Calculated properties

compound & symmetry & system & experiment & functional & remark & result \\
\hline
β′-MgAg & - & external pressure of 6 GPa & MgAg (CsCl type (B2), Pm-3m) at ambient pressure: a = 3.287 Å; MgAg (beta', Pm-3m) at ambient pressure: density 6.05 g/cm³ (single crystal, 250 K) & DFT (PBEsol) & - & lattice parameter along the a axis 3.206 Å; D_calc 6.663 g/cc; mean nearest-neighbour distance 2.776 Å; shortest Mg–neighbor distance in the first coordination shell 2.776 Å; first-shell Mg bond distance (max.) 2.776 Å; relative volume change -6.684 % \\
ScN & P6₃mc, No. 186 & same cell size and shape as InN & - & PW91 & - & lowest Γ-point phonon frequency excluding acoustic modes (imaginary reported as negative) 168.7 cm-1 \\
rutile-type CuF₂ & P4₂/mnm, No. 136 & biaxial ε∥ = +1.2%, (001) plane & unstrained CuF2 (P21/c): density 4.85 g/cm³ & DFT (PBEsol) & - & lattice parameter along the a axis 4.716 Å; c lattice constant 3.052 Å; D_calc 4.967 g/cc; mean nearest-neighbour distance 1.999 Å; shortest F–neighbor distance in the first coordination shell 1.999 Å; first-shell F bond distance (max.) 2.044 Å \\
Fe₃Al & Fm-3m, No. 225 & - & saturation moment per atom 1.3 μB & DFT (PBE) & - & net magnetization 1.5 μB/atom \\
Y₂O₃ & P6/mmm, No. 191 & initial structure: P321 & Y2O3 (Ia-3): volume 15.07 Å³/atom (298 K, diffraction) & DFT (PBEsol) & - & cell volume per atom 18 Å³/atom \\
InBiSeTe2 & R3m & - & - & hybrid DFT (HSE06) & - & theoretical lowest direct bandgap 0.775 eV \\
MgBeO₂ & P3m1, No. 156 & - & - & DFT (PBEsol) & - & effective mass of electrons 0.41 m_0 \\
CsCaBr₃ & P6₃/mmc, No. 194 & - & - & DFT (PBE) & - & theoretical lowest direct bandgap 4.186 eV \\
GaAl₅P₃As₃ & P3m1, No. 156 & (0001)-plane biaxial strain: +2%, cell clamped out of plane & - & DFT (PBEsol) & doubtful & static εr 12 \\
HfZr4N5 & R-3m & -1% biaxial strain in the (0001) plane & - & DFT (PBE) & - & lattice parameter along the a axis 3.209 Å; c lattice constant 40.05 Å; D_calc 8.555 g/cc; mean nearest-neighbour distance 2.271 Å; shortest Zr–neighbor distance in the first coordination shell 2.279 Å; first-shell Zr bond distance (max.) 2.320 Å \\
CoNi₂Cu & P3m1, No. 156 & - & - & MACE-MPA-0 (machine-learned potential) & - & cell volume per atom 11 Å³/atom \\
In₅AgTe₃ & P-62m, No. 189 & - & - & DFT (r2SCAN) & - & near-Fermi-level density of states (DOS, window half-width ≈ 0.2 eV) 0.337 states/eV per atom \\
YSc₂Ga₃N₆ & C2, No. 5 & biaxial ε∥ = +1%, (010) plane & - & DFT (PBEsol) & - & effective mass of electrons 0.46 m_0 \\
ScPb₂PS₆ & Fm-3m, No. 225 & - & - & DFT (PBEsol) & - & near-Fermi-level density of states (DOS, window half-width ≈ 0.2 eV) 0.461 states/eV per atom \\
ordered NiSi₀.₅Ge₀.₅ & Pmc2₁, No. 26 & -1.5% uniaxial deformation along [010] & - & MACE-MPA-0 (machine-learned potential) & - & total energy per atom referenced to zero strain 0.937 meV per atom; uniaxial stress (tension positive) -1.524 GPa \\
Zr₂Fe₃Ge & P6₃/mmc, No. 194 & biaxial ε∥ = -3.6%, (0001) plane & unstrained Zr2Fe3Ge (MgZn2 type, P63/mmc): a = 5.02, c = 8.169 Å & DFT-LDA & - & lattice parameter along the a axis 4.736 Å; c lattice constant 8.163 Å; D_calc 8.851 g/cc; mean nearest-neighbour distance 2.494 Å; shortest Ge–neighbor distance in the first coordination shell 2.478 Å; first-shell Ge bond distance (max.) 2.478 Å \\
brannerite-type MnV2O6 & C2/m & -3% biaxial strain in the (010) plane, other dimensions held & - & DFT (PBEsol) & doubtful & total energy per atom referenced to zero strain 15.15 meV per atom \\
InS & Pnnm, No. 58 & - & smallest direct gap 2.58 eV (orthorhombic, single crystal, 10 K, optical absorption) & GW (G₀W₀@PBE) & - & theoretical lowest direct bandgap 2.491 eV \\
ordered AlSe₀.₅S₀.₅ & P3m1, No. 156 & - & - & HSE06@PBE & - & theoretical lowest direct bandgap 3.167 eV \\
Cd₂ZnTe₃ & P3m1, No. 156 & - & - & DFT (PBEsol) & - & elastic stiffness c33 76.97 GPa; elastic stiffness c44 14.29 GPa; Poisson's ratio (Hill) 0.333; speed of sound (longitudinal, polycrystalline) 3.356 km s⁻¹; isotropic aggregate VS 1.677 km s⁻¹; elastic Debye temperature θD 176.3 K \\
IrNi₃Si₄ & Pm, No. 6 & (100)-plane biaxial strain: +2%, cell clamped out of plane & - & DFT (PBE) & - & near-Fermi-level density of states (DOS, window half-width ≈ 0.2 eV) 0.290 states/eV per atom; average in-plane normal stress (+ tensile, − compressive) 6.723 GPa \\
Sc₂InGaO₆ & P-6m2, No. 187 & - & - & SevenNet-l3i5 (machine-learned potential) & without LO-TO splitting & highest Γ-point phonon frequency 677 cm-1 \\
LiTaO3 & Cmcm & - & - & DFT-LDA & doubtful: it includes the strain energy of another functional's geometry & relative energy E_rel (reference: R3c structure) 222.4 meV per atom \\
BaLaCo₂O₆ & P4/mmm, No. 123 & ↑↓↑↓ spin stacking of (001) planes & - & DFT (PBE) & - & near-Fermi-level density of states (DOS, window half-width ≈ 0.2 eV) 0.837 states/eV per atom \\
ordered In₀.₇₅Ga₀.₂₅P & P-43m, No. 215 & - & - & PET-OMAD-S (machine-learned potential) & - & E_f -0.2 eV atom⁻¹ \\
Heusler MnRh₂Ge & Fm-3m, No. 225 & - & - & AM05 & without LO-TO splitting & highest Γ-point phonon frequency 248 cm-1 \\
Ba₂ZrTiO₆ & P4/mmm, No. 123 & - & - & revPBE & - & theoretical lowest direct bandgap 2.337 eV \\
MgCo6P4 & P-6m2 & +1% uniaxial strain along [0001] & - & DFT (PBEsol) & - & near-Fermi-level density of states (DOS, window half-width ≈ 0.4 eV) 0.572 states/eV per atom; total energy per atom referenced to zero strain 0.834 meV per atom; uniaxial stress (tension positive) 2.202 GPa \\
ordered W₀.₅Mo₀.₅Si₂ & Cmme, No. 67 & - & - & DFT (PBE) & - & E_f -0.4 eV atom⁻¹ \\
TaMoTe4 & P-3m1 & - & - & rev-vdW-DF2 & - & D_calc 8.344 g/cc; mean nearest-neighbour distance 2.768 Å; lattice parameter along the a axis 3.604 Å; c lattice constant 27.86 Å; mean Ta-site bond distance (CN = 6) 2.792 Å \\
Sn7Ge3Si2 & P3m1 & - & - & GFN1-xTB (tight binding) & - & cell volume per atom 29 Å³/atom \\
SnZrO3 & P4mm & - & - & r²SCANh & - & theoretical lowest direct bandgap 2.971 eV \\